Computed values

According to AM05, Zn3STe2 (C222) (+2.4% biaxial strain in the (001) plane) has a calculated band gap of 1.01 eV.

According to DFT (PBEsol), lead(II) bromide (P4_2/mnm) ((001) in-plane biaxial strain of +1%) has a calculated band gap of 2.29 eV. Experiment gives unstrained PbBr2 (Pnma) an optical gap of 3.97 eV (8 K, polarized reflectance).

At the GW (G0W0@PBE) level, CuAu-ordered Ga0.5Al0.5N shows a calculated band gap of 4.32 eV.

According to PBE0@PBE, gallium aluminum phosphide (Ga2AlP3) (P3m1) (+1% biaxial strain parallel to (11-20), zero out-of-plane strain) has a calculated band gap of 2.94 eV.

According to DFT-LDA, bismuth oxyselenide (I4/mmm) has a calculated band gap of 0.31 eV.

According to GLLB-SC, sodium silver gallium sulfide (NaAgGa2S4) (C2/m) (at 1 GPa) has a calculated band gap of 2.01 eV.

At the r2SCAN meta-GGA level, GeSnO2 (P4mm) (on the lattice of CdSnO2) shows a calculated band gap of 1.50 eV.

According to HSE06@PBE, Si7Ge (P-43m) (-2.4% biaxial strain in the (001) plane) has a calculated band gap of 0.74 eV.

At the PBE0 level, Al3Ga5N8 (Pmm2) shows a calculated band gap of 3.86 eV.

At the HSE06@PBE level, Ga4TeSe2S (P3m1) shows a calculated band gap of 1.21 eV.

At the r2SCAN meta-GGA level, a free-standing 2D crystal of cadmium tin oxide (Cd5SnO6) shows a calculated band gap of 1.03 eV.

At the rSCAN level, Sn3CdO4 (Amm2) shows a calculated band gap of 0.00 eV.

At the WC level, silica (P6_222) ((10-10) in-plane biaxial strain of -1.2%) shows a calculated band gap of 6.01 eV. Measurements on unstrained SiO2 (phase not stated) find a band gap of 8.95 eV.

According to HSE03, lithium copper bromide (LiCuBr2) (P-4m2) has a calculated band gap of 3.27 eV.

At the DFT (PBE) level, platinum palladium nickel silicide (Pt3Pd2Ni3Si4) (Pm) (uniaxially strained by +1.5% along [001]) shows a calculated band gap of 0.00 eV.

At the r2SCAN meta-GGA level, thorium diantimonide (P4/nmm) shows a calculated band gap of 0.00 eV.

According to revPBE, zinc blende titanium carbide (F-43m) has a calculated band gap of 0.44 eV.

According to GW (G0W0@PBEsol), h-boron nitride (P6_3/mmc) ([11-20] axis strained by -3%, remaining dimensions unchanged) has a calculated band gap of 5.25 eV. Experiment gives unstrained BN (hexagonal, P63/mmc) a band gap of 6.4 eV (approximate).

At the DFT (PBEsol) level, Sn2Cs2Cl3Br3 (P-4m2) shows a calculated band gap of 0.35 eV. Measurements on CsSnCl1.5Br1.5 (alloy, Pm-3m) find a band gap of 2.26 eV (diffuse reflectance).

At the HSE06 hybrid DFT level, cubic antiperovskite Ca3GeO (Pm-3m) shows a calculated band gap of 0.55 eV. In experiments on Ca3GeO (Imma), the band gap is 0.8 eV (powder, diffuse reflectance).

At the HSE06 hybrid DFT level, CdHgSeTe (P3m1) (-1.5% uniaxial strain along [0001], other dimensions held) shows a calculated band gap of 0.31 eV.

According to r2SCAN meta-GGA, Zn2Cd2SSe3 (Pm) has a calculated band gap of 1.44 eV.

At the DFT (PBE) level, sodium oxide (P6_3/mmc) (at 0.5 GPa) shows a calculated band gap of 1.59 eV.

According to DFT (PBE), MoSeTe (P-6m2) has a calculated band gap of 0.59 eV.

At the TPSS level, CaNa4CS (P-6m2) shows a calculated band gap of 0.00 eV.

At the DFT (PBEsol) level, Al2GaAsSb2 (Imm2) (at 4.5 GPa) shows a calculated band gap of 0.56 eV.

At the PBE0@PBE level, a sheet of CdTeMoO6 shows a calculated band gap of 5.37 eV.

According to DFT (PBE), nickel cobalt sulfide (Fd-3m) (uniaxially strained by +0.8% along [110]) has a calculated band gap of 0.00 eV. Measurements on unstrained NiCo2S4 (spinel, Fd-3m) find a band gap of 0 eV (metallic, no gap).

According to DFT (PBEsol), BaCl2 (P-62m) (-2% uniaxial strain along [0001]) has a calculated band gap of 4.27 eV.

According to r2SCAN meta-GGA, cubic strontium fluoride (Fm-3m) ((110) in-plane biaxial strain of -0.8%) has a calculated band gap of 7.65 eV.

According to HSE06@PBE, α-cadmium sulphate ((100) in-plane biaxial strain of +2%) has a calculated band gap of 4.88 eV.

According to DFT (PBEsol), TiZrHfGeO8 (I-4) has a calculated band gap of 3.17 eV.